DFT results

According to PET-OMat-S (machine-learned potential), La2ScTiO6 (P4/mmm) has an atomic volume of 13.0 Å³ per atom.
In the lab, unstrained LiIO3 (P63) shows a band gap of 4.37 eV (298 K). At the HSE06@PBE level, lithium iodate (P6_3) (+2% biaxial strain in the (0001) plane, other dimensions held) shows a computed energy band gap of 5.20 eV.
According to optB88-vdW, VPtSe4 (C2/m) (remark: doubtful: it includes the strain energy of another functional's geometry) has an E_form of -0.45 eV atom⁻¹.
Measurements on unstrained TiS2 (P-3m1) find a density of 3.22 g/cm³ (293 K). According to PBEsol, cubic titanium disulfide (+0.75% biaxial strain in the (001) plane) has a crystal density of 3.320 g/cm3, an average nearest-neighbor distance ⟨dNN⟩ of 2.405 Å, a minimum distance from Ti to its nearest neighbors of 2.405 Å, a largest Ti–ligand distance in the first coordination shell of 2.412 Å and an out-of-plane strain ε⊥ for the (001) orientation of -0.701 %.
At the PBEsol level, hafnium oxide (P4_2/nmc) shows a c11 of 402.3 GPa, a c12 of 244.9 GPa, a c13 of 70.79 GPa, a c33 of 341.4 GPa and a c44 of 30.20 GPa.
At the vdW-DF2 level, a freestanding sheet of niobium diselenide shows a DOS near EF (about ±0.2 eV) of 1.128 states/eV per atom.
As measured, unstrained CsSnI3 (Pnma) has a volume of 43.59 Å³/atom (300 K, diffraction). At the PET-MAD-S 1.6 (machine-learned potential) level, cubic cesium tin iodide (-1.6% biaxial strain in the (111) plane) shows an atomic volume of 47.5 Å³ per atom.
At the PBEsol0 level, GeHfO3 (Amm2) shows a computed energy band gap of 4.25 eV.
According to PET-OMat-S (machine-learned potential), In2AlNAs2 (P3m1) (at 4.5 GPa) has an atomic volume of 21.1 Å³ per atom.
At the r²SCAN level, Au3CuSn4 (P2/m) (-1% uniaxial strain along [001]) shows a largest Sn–ligand distance in the first coordination shell of 2.973 Å and a mean lateral strain ε_lat of 0.365 %.
At the PW91 level, Y2InN3 (P-3m1) (remark: doubtful) shows a hole effective mass (harmonic mean over directions) of 0.562 m_e.
According to optB88-vdW, IrMoO5 (Pmma) (+1.2% shear strain between [001] and [010]) has a DOS near EF (about ±0.4 eV) of 0.401 states/eV per atom, an E(ε) − E(0) of 0.343 meV per atom and a shear stress of 0.776 GPa.
At the LDA level, InGaAlP3 (P6_3mc) (remark: doubtful: it includes the strain energy of another functional's geometry) shows an E_form of -0.37 eV atom⁻¹.
At the PET-OMat-S (machine-learned potential) level, RbInTe2 (I4/mcm) shows an atomic volume of 38.9 Å³ per atom.
Experimentally, LiCoO2 (R-3m) has a volume of 8.04 Å³/atom (298 K, diffraction). According to PBEsol, O2-type lithium cobalt oxide has an atomic volume of 8.0 Å³ per atom.
According to r²SCAN, TaSiC2 (P3m1) has a DOS near EF (about ±0.2 eV) of 0.179 states/eV per atom.
According to PBEsol, Li4Fe3NiO8 (R-3m) (-3.6% biaxial strain in the (0001) plane) has a cell length a of 5.435 Å, a lattice parameter c of 14.44 Å, a crystal density of 5.150 g/cm3, an average nearest-neighbor distance ⟨dNN⟩ of 1.941 Å, a minimum distance from Ni to its nearest neighbors of 1.955 Å and a largest Ni–ligand distance in the first coordination shell of 1.955 Å.
At the PBE level, Sc2CN (R-3m) shows an atomic volume of 12.2 Å³ per atom.
At the PBE+D3(BJ) level, trigonal tellurium (+2% biaxial strain in the (0001) plane, other dimensions held) shows an E(ε) − E(0) of 5.247 meV per atom and a mean in-plane stress (negative in compression) of 1.238 GPa.
At the rVV10 level, AlBN2 (Pmm2) (at 6 GPa) shows a hole effective mass (harmonic mean over directions) of 1.242 m_e.
According to PBE, Fe2IrNi3B6 (Amm2) has a net spin moment of 0.23 μB/atom.
According to CHGNet 0.3.0 (machine-learned potential), Pb2ZrTiO6 (P4/mmm) (at 5 GPa) (remark: without LO-TO splitting) has a top zone-centre optical mode of 814 1/cm.
According to r²SCAN, lutetium pyrosilicate (P2_1/m) (remark: without LO-TO splitting) has a top zone-centre optical mode of 1059 1/cm.
According to LDA, L12-ordered CuPt3 has an atomic volume of 13.9 Å³ per atom.
According to LDA, CoNiSi (F-43m) (on the lattice of PtNiSi) has a DOS near EF (about ±0.2 eV) of 1.798 states/eV per atom, a Fermi-surface average of vF of 1.759 10⁵ m/s, a spin polarisation near the Fermi level of -67.15 % and a maximum local spin moment of 1.268 μ_B.
At the PBE level, NbCu (P63/mmc) shows a crystal density of 7.807 g/cm3, an average nearest-neighbor distance ⟨dNN⟩ of 2.485 Å, a cell length a of 4.037 Å, a lattice parameter c of 4.716 Å and an average distance from the Nb site to its 6 nearest neighbors of 2.612 Å.
According to PBEsol, PbGeO2 (Cmc2_1) has an E_form of -1.05 eV atom⁻¹.
At the PBEsol level, W6Mo (Fmmm) (+2% biaxial strain in the (010) plane) shows a computed energy band gap of 0.00 eV.
According to PBEsol, InAlO3 (R3) (-1.5% biaxial strain in the (0001) plane) has an E(ε) − E(0) of 6.703 meV per atom and a mean in-plane stress (negative in compression) of -6.321 GPa.
According to PBEsol, CuCoAl2 (P4/mmm) has a DOS near EF (about ±0.2 eV) of 0.515 states/eV per atom and a Fermi-surface average of vF of 4.676 10⁵ m/s.
At the PBE+rVV10L level, Sr5Cd4Al (P4/mmm) shows an atomic volume of 32.3 Å³ per atom.
According to PBE, InGa5AlSb7 (R3m) has an E_form of -0.15 eV atom⁻¹.